DFT results

Compound  Space group  System  measured  Theory  Computed E_g [eV]
GeSi₃C₃Sn  P3m1  (11-20) face, film thickness 6.8 Å  -  PBEsol+D3  0.00
In₂TeSe  P3m1  -  -  SCAN  0.43
PbO  Pmn21  sheet, 1 layer  bulk PbO (P4/nmm): band gap = 1.94 eV (300 K, optical absorption)  rev-vdW-DF2  2.35
B₃As₂Sb  P3m1  (11-20) face, film thickness 5.2 Å  -  HSEsol  0.00
InF₃ (indium fluoride)  R-3c  -  band gap = 8.2 eV  PBEsol  4.17
LiCuBr2  P-4m2  sheet, 1 layer  -  PBE+D3(BJ)+SOC  2.40
In₅As₃Sb₂  Cm  -  InAs0.6Sb0.4 (random alloy without CuPt ordering, F-43m): band gap = 0.12 eV (film, 13 K, photoluminescence)  PBE+D3(BJ)  0.00
SnPtS₂Se₂  Pm  2D form, 1-layer  -  rev-vdW-DF2  0.82
wurtzite InSb  -  (11-20) face, film thickness 6.9 Å  bulk InSb (sphalerite, F-43m): band gap = 0.18 eV (at Γ)  PBEsol  0.66
InAlO₃ (indium aluminum oxide)  C2/m  -  -  PBE0@PBE  5.08
Bi₂O₂Se  I4/mmm  -  -  PBE0  1.74
CuPt-ordered In₂PAs  R3m  (11-20) face, film thickness 6.3 Å  -  PBEsol  0.42
Ti4Ni4SiGe3  P-43m  -  -  GW (G₀W₀@PBE)  1.02
ZrSi2-type HfSi₂  -  (110) face, film thickness 14.3 Å  bulk HfSi2 (Cmcm): band gap = 0 eV (metallic, no gap)  PBE  0.00
EuSrAsI  R3m  -  -  PBEsol  0.00
GeSiO₄  P2₁  (001) face, film thickness 7.0 Å  -  HSE06@PBE  4.88
SnSSe  C2/m  sheet, 2 layers  SnSSe (alloy, P-3m1): band gap = 1.59 eV (nanostructure, diffuse reflectance)  r²SCAN+D3(BJ)  1.17
MoSeTe  R3m  sheet, 3 layers  -  HSE06@PBE  0.60
CdZnS₂ (cadmium zinc sulfide)  P3m1  (11-20) face, film thickness 5.9 Å  -  PBE0@PBE  4.07
Ti-Ru-Ag-Al compound TiRuAgAl  F-43m  (110) face, film thickness 4.4 Å  -  PBE  0.00
GeSnSTe  Amm2  sheet, 1 layer  -  r²SCAN+rVV10  0.68
H₂Cd₂O₂BrCl  P3m1  (11-20) face, film thickness 7.4 Å  -  PBEsol  2.81
Pb  -  thin film exposing the (0001) face, thickness ≈ 12 Å, Li substituted for the outermost Pb  -  PBEsol  0.00
AlBNP  P3m1  (11-20) face, film thickness 6.3 Å  -  PBEsol  1.84